formula & symmetry & case & method & remark & result & lab value \\
\hline
BrCs$_{2}$I & P4/mmm & - & MACE-MPA-0 (machine-learned potential) & - & heat of formation -1.76 eV per atom & - \\
Al2Pb & P-3m1 & - & EAM (force field) & - & elastic constant C$_{44}$ 13.29 GPa; ν (Hill average) 0.413; polycrystalline P-wave velocity 3.393 km/s; shear sound speed (polycrystalline) 1.305 km/s; θ$_{D}$ from elastic constants 155.6 K & - \\
CuSn2ZnO4 & P4mm & at 2 GPa & PBE+D3(BJ) & - & atomic volume 13.9 Å³ per atom & - \\
AsBrHg$_{2}$ & R-3m & - & PBE+D3(BJ) & - & electronic density of states near the Fermi level (within about 0.2 eV) 0.348 states/eV per atom; average band velocity magnitude at E$_{F}$ 6.457 10⁵ m/s & - \\
NaNbO$_{2}$ & R-3m & - & optB88-vdW & doubtful & average band velocity magnitude at E$_{F}$ 3.681 10⁵ m/s & - \\
GaInSSe & P3m1 & - & HSE06@PBE & - & calculated band gap E$_{g}$ 1.21 eV & - \\
Cl$_{3}$CsCu$_{2}$ & Cmcm & - & DFT (PBEsol) & - & atomic volume 25.5 Å³ per atom & volume 26.35 Å³/atom (diffraction) \\
In4GaAlAs6 & P3m1 & +2.4% biaxial strain in the (0001) plane & DFT-LDA & - & atomic volume 26.6 Å³ per atom & - \\